1. MgSn$_3$O$_4$ (Pmm2): DFT (LDA) (remark: doubtful: it includes the strain energy of another functional's geometry) ΔH$_f$ -1.8 eV/atom
2. InGaN2 (Cm): DFT (LDA) (remark: doubtful: it includes the strain energy of another functional's geometry) ΔH$_f$ -0.5 eV/atom
3. InCu$_3$O$_2$ (P2): DFT (LDA) (remark: doubtful: it includes the strain energy of another functional's geometry) ΔH$_f$ -0.5 eV/atom
4. titanium monosilicide (TiSi) (Cmmm): SCAN (remark: doubtful: it includes the strain energy of another functional's geometry) ΔH$_f$ -0.5 eV/atom; vs measured: TiSi (Pnma): formation enthalpy -143 kJ/mol, or -0.741 eV/atom (mass spectrometry)
5. ordered Zn$_{0.75}$Cd$_{0.25}$SeO$_3$ (P$\bar{1}$): SevenNet-0 (machine-learned potential) ΔH$_f$ -1.0 eV/atom
6. palladium thiophosphate (Pd$_3$P$_2$S$_8$) (P$\bar{3}$m1), 2D slab, 1 layer: r2SCAN+D3(BJ) ΔH$_f$ -0.4 eV/atom
7. ordered Sc$_{0.5}$In$_{0.5}$N (C2/m): PET-OMat-S (machine-learned potential) ΔH$_f$ -0.8 eV/atom
8. In3GaN3As (Pm): DFT-PBEsol ΔH$_f$ 0.0 eV/atom
9. InGaS$_3$ (Cc): DFT (r2SCAN) ΔH$_f$ -0.8 eV/atom
10. PtNiSi2 (Pmn21): DFT (LDA) ΔH$_f$ -0.6 eV/atom
11. HfSSe (P3m1), 2D slab, 1 layer: PBE+D3(BJ) ΔH$_f$ -1.4 eV/atom
12. ordered ZnSn$_{0.5}$Si$_{0.5}$N$_2$ (Pc): PET-MAD-S 1.6 (machine-learned potential) ΔH$_f$ -0.5 eV/atom
13. ordered MoTe$_{1.5}$S$_{0.5}$ (Cm): r2SCAN+rVV10 ΔH$_f$ -0.5 eV/atom
14. ordered Ni$_2$Hf$_{0.5}$Zr$_{0.5}$Si$_2$ (Cmmm): MACE-MPA-0 (machine-learned potential) ΔH$_f$ -0.8 eV/atom
15. HfSn3O8 (P-42m): vdW-DF ΔH$_f$ -2.0 eV/atom
16. lithium indium telluride (LiInTe$_2$) (P3m1): DFT (r2SCAN) (remark: doubtful: it includes the strain energy of another functional's geometry) ΔH$_f$ -0.7 eV/atom
17. AuCu$_2$Sn$_3$ (Cm): DFT-PBE ΔH$_f$ -0.1 eV/atom
18. Zn3STe2 (P3m1): MACE-MPA-0 (machine-learned potential) ΔH$_f$ -0.5 eV/atom
19. HfSn$_2$GeO$_8$ (P2/m): rSCAN (remark: doubtful: it includes the strain energy of another functional's geometry) ΔH$_f$ -2.4 eV/atom
20. 6R-lead(II) iodide: revPBE+D3(BJ) ΔH$_f$ -1.0 eV/atom; vs measured: PbI2 (P-3m1): formation enthalpy -175.5 kJ/mol (standard enthalpy quoted from a thermochemical table)
21. A15 trichromium silicide: DFT (r2SCAN) (remark: doubtful: it includes the strain energy of another functional's geometry) ΔH$_f$ -0.1 eV/atom; vs measured: formation enthalpy -138 kJ/mol (298 K)
22. SrCaPd$_2$In (Cc): DFT-PBEsol ΔH$_f$ -0.7 eV/atom
23. In$_3$As$_2$P (Cmc2$_1$): MACE-MPA-0+D3(BJ) (machine-learned potential) ΔH$_f$ -0.2 eV/atom
24. ordered In$_{0.5}$Ga$_{0.5}$P$_{0.75}$As$_{0.25}$ (Cm): PET-OMat-S (machine-learned potential) ΔH$_f$ -0.3 eV/atom